Q: What does r2SCAN meta-GGA give for KCrP2S7 (C2)?
A: The net magnetic moment is 0.0 μB per atom.

Q: What does r2SCAN meta-GGA give for LiLaSnP2 (Pnma)?
A: The volume is 24 Å³ per atom.

Q: What does HSE06 hybrid DFT give for KMn₄AsTe₃ (I4mm, no. 107)?
A: The theoretical band gap is 0.3 eV.

Q: What does r²SCAN+rVV10 give for LaMoSbO₆ (P4̄2₁m, no. 113)?
A: The theoretical band gap is 3.2 eV.

As measured, CsIO4 (Pnma) has a volume of 21.20 Å³/atom (diffraction).
Task: estimate the r2SCAN meta-GGA result for CsIO₄ (I4₁/amd, no. 141).
Answer: volume 22 Å³ per atom

Q: What does r2SCAN meta-GGA give for Li₆Fe₃Sc₅S₁₄ (P3m1, no. 156) (remark: the magnetic order is undecided)?
A: The largest atomic moment is 3.61 μB, the magnetisation is 0.09 T, the size of the spin polarisation at Fermi level is 51 % and the lead of parallel spins over the best other order is -41 meV per magnetic atom.

Q: What does r²SCAN+U give for Pb₂TiReO₆ (Imma, no. 74)?
A: The formation energy is -2.0 eV per atom.

Task: estimate the DFT (PBE) result for LiEuAs (Pnma, no. 62).
Answer: theoretical band gap 0.0 eV

Q: What does HSE06 hybrid DFT give for Rb₂ZnSiTe₄ (I4̄2m, no. 121)?
A: The theoretical least direct gap is 2.07 eV.

Task: estimate the HSE06 hybrid DFT result for Na₂LaBiS₄ (C2, no. 5).
Answer: theoretical least direct gap 1.97 eV

Q: What does r2SCAN meta-GGA give for AgC (P-6m2)?
A: The volume is 19 Å³ per atom.

Q: What does DFT (PBEsol) give for Ca₂MnCoH₈ (Amm2, no. 38) (remark: the magnetic order is undecided)?
A: The net magnetic moment is 0.0 μB per atom.

Q: What does r2SCAN meta-GGA give for ScMgH₅ (P4/mmm, no. 123)?
A: The net magnetic moment is 0.0 μB per atom.

Q: What does DFT (PBE) give for TiReB (Cmcm, no. 63)?
A: The shear modulus is 183 GPa and the Young's modulus is 450 GPa.

Q: What does HSE06 hybrid DFT give for Na₂CdSe₂ (Iba2, no. 45)?
A: The theoretical least direct gap is 2.34 eV, the density is 3.85 g/cm³ and the energy above competing phases is 13 meV/atom.

Task: estimate the r2SCAN meta-GGA result for MgRuIrSi (F4̄3m, no. 216).
Answer: density 10.87 g/cm³, cohesive energy 5.51 eV/atom and states at Fermi level 0.30 per eV per atom